First-principles data

Within DFT (PBEsol), Rb2Ag2HfSe4 (C222) (on the lattice of Rb2Ag2HfS4) is found to have an elastic Debye temperature of 189.0 K. Within HISS, CuNi3 (Pmmn) is found to have a density of states within about 0.2 eV of the Fermi level of 0.220 states/eV per atom, a spin polarisation near the Fermi level of 10.66 % and a largest spin moment on one atom of 0.989 μB. VPbGe (P3112) was studied in WC (remark: doubtful: the smearing may have much effect on the result), where its density of states within about 0.2 eV of the Fermi level equals 0.786 states/eV per atom, its spin polarisation near the Fermi level equals 14.61 % and its largest spin moment on one atom equals 0.206 μB. Within sX-LDA, ZnMg3CsPAs2 (Pmm2) is found to have a calculated smallest direct gap of 1.431 eV. Within DFT (PBEsol), a sheet of MoReS4 (+1.5% biaxial strain in its plane) is found to have a density of states within about 0.2 eV of the Fermi level of 0.544 states/eV per atom, an energy relative to the unstrained cell of 3.999 meV/atom and a mean in-plane stress, positive in tension of 1.578 N/m. Ni3CoPtFe5 (P4mm) was studied in PBEsol+SOC, where its net magnetic moment equals 1.68 μB/atom. Within r2SCAN meta-GGA, SnInAu8Pd2 (P-1) (-1.5% biaxial strain in the (001) plane) (remark: doubtful) is found to have an energy relative to the unstrained cell of 2.780 meV/atom. Within r²SCAN+rVV10, Sb3S2 (I4/mmm) is found to have a density of states within about 0.2 eV of the Fermi level of 0.473 states/eV per atom. CuSc3O (Cmcm) was studied in MACE-MPA-0 (machine-learned potential) (remark: without LO-TO splitting), where its highest zone-center phonon frequency equals 326 cm-1. Within r²SCAN+rVV10, anatase-type SnO2 (I41/amd) is found to have a formation energy of -1.85 eV/atom. When SnO2 (tetragonal, P42/mnm) is measured, the formation enthalpy is -581 kJ/mol (293 K). Within HSE06 hybrid DFT, NbWB2 (Amm2) is found to have a density of states within about 0.2 eV of the Fermi level of 0.291 states/eV per atom and a mean Fermi velocity of 7.486 10⁵ m/s. HfZrNb2Ga2 (P4/nmm) was studied in r2SCAN meta-GGA, where its formation energy equals -0.48 eV/atom. MgCs2Br2Cl2 (I4/mmm) was studied in r²SCAN+SOC, where its formation energy equals -2.17 eV/atom. Within r2SCAN meta-GGA, Ni2YB2C (I4/mmm) (+1.5% shear strain between [001] and [100]) is found to have a density of states within about 0.2 eV of the Fermi level of 0.483 states/eV per atom, an energy relative to the unstrained cell of 0.492 meV/atom and a shear stress of 0.995 GPa. SnNiAuAg (P3m1) (at 2.5 GPa) was studied in HSEsol, where its calculated band gap equals 0.00 eV. Pt (R-3m) was studied in r2SCAN meta-GGA, where its density of states within about 0.2 eV of the Fermi level equals 1.685 states/eV per atom and its mean Fermi velocity equals 3.840 10⁵ m/s. Within vdW-DF-C09, MnIr4 (C2/m) (at 4 GPa) is found to have a net magnetic moment of 0.00 μB/atom. Within revTPSS, Y3ScO6 (R-3) (+4.5% uniaxial strain along [0001]) is found to have a calculated band gap of 4.41 eV. Within PBEsol+U, MgSr3O4 (Pm-3m) is found to have a shear modulus (Hill average) of 65.13 GPa, a Young's modulus (Hill average) of 161.0 GPa, an elastic constant C11 of 199.1 GPa, an elastic constant C12 of 52.86 GPa and an elastic constant C44 of 60.29 GPa. Ni3W4 (P6/mmm) was studied in r2SCAN meta-GGA, where its elastic constant C33 equals 598.6 GPa, its elastic constant C44 equals 103.6 GPa and its Poisson's ratio (Hill average) equals 0.403. Al3In4As4P3 (R3m) (at 6 GPa) was studied in HSE06 hybrid DFT, where its calculated band gap equals 1.31 eV. ZnSe (P42/mnm) (+0.75% biaxial strain in the (100) plane) was studied in r2SCAN meta-GGA, where its volume equals 24.1 Å³/atom. Experimentally, unstrained ZnSe (F-43m) has a volume of 22.55 Å³/atom (diffraction). HgIrTe4 (P2/m) was studied in r2SCAN meta-GGA, where its density of states within about 0.2 eV of the Fermi level equals 0.430 states/eV per atom. Hg5PbS2Te4 (P3m1) was studied in r2SCAN meta-GGA, where its volume equals 33.9 Å³/atom.